Simulation summary

When BaSi2 (P63/mmc) is calculated with r2SCAN, the ΔH$_{f}$ is -0.43 eV atom⁻¹. Measurements on BaSi2 (Pnma) find a formation enthalpy of -140 kJ/mol (powder, Knudsen effusion vapour pressures).
We ran r2SCAN on Cu$_{2}$In$_{3}$Sn (Fmm2, no. 42) and found that its ΔH$_{f}$ is 0.01 eV atom⁻¹.
We ran r²SCAN+D3 on LiBaAsSe$_{3}$ (P$\bar{3}$, no. 147) and found that its ΔH$_{f}$ is -1.22 eV atom⁻¹.
We ran PBEsol on ordered Zr$_{0.75}$Ti$_{0.25}$Pt (P1, no. 1) and found that its ΔH$_{f}$ is -1.03 eV atom⁻¹.
We ran HSE06 on LiCuSn$_{2}$Te$_{2}$Se (P6$_{3}$mc, no. 186) and found that its ΔH$_{f}$ is -0.48 eV atom⁻¹.
When ZnB4N4 (P-6m2) is calculated with r²SCAN+rVV10, the ΔH$_{f}$ is -1.22 eV atom⁻¹.
When AlSiCN (R3m) is calculated with r2SCAN, the ΔH$_{f}$ is -0.91 eV atom⁻¹.
We ran vdW-DF3-opt2 on SnMo$_{2}$O$_{8}$ (C2, no. 5) and found that its ΔH$_{f}$ is -1.92 eV atom⁻¹.
When bismuthinite (Bi2S3) (Pnma) is calculated with r²SCAN+rVV10, the ΔH$_{f}$ is -0.45 eV atom⁻¹. Measurements on Bi2S3 (Pnma) find a formation enthalpy of -143 kJ/mol (298 K).
We ran r2SCAN on KFeF$_{3}$ (Pm$\bar{3}$m, no. 221) and found that its ΔH$_{f}$ is -2.68 eV atom⁻¹.
We ran r2SCAN on Sn4O7 (P21/c) and found that its ΔH$_{f}$ is -1.78 eV atom⁻¹.
When BaLaO$_{2}$ (I4$_{1}$/amd, no. 141) is calculated with r2SCAN, the ΔH$_{f}$ is -2.87 eV atom⁻¹.
We ran r²SCAN+rVV10 on BiTe (P$\bar{3}$m1, no. 164) and found that its ΔH$_{f}$ is -0.23 eV atom⁻¹. Experiment gives BiTe (P-3m1) a formation enthalpy of -34 kJ/mol (298 K, EMF of concentration cells).
We ran PBEsol on Ti$_{3}$NbW$_{2}$C$_{6}$ (C2/m, no. 12) and found that its ΔH$_{f}$ is -0.61 eV atom⁻¹.
We ran r²SCAN+rVV10 on InGa$_{2}$Se$_{4}$ (Cc, no. 9) and found that its ΔH$_{f}$ is -0.66 eV atom⁻¹.
We ran r²SCAN+rVV10 on ordered BeSe$_{0.25}$S$_{0.75}$ (P$\bar{4}$3m, no. 215) and found that its ΔH$_{f}$ is -1.15 eV atom⁻¹.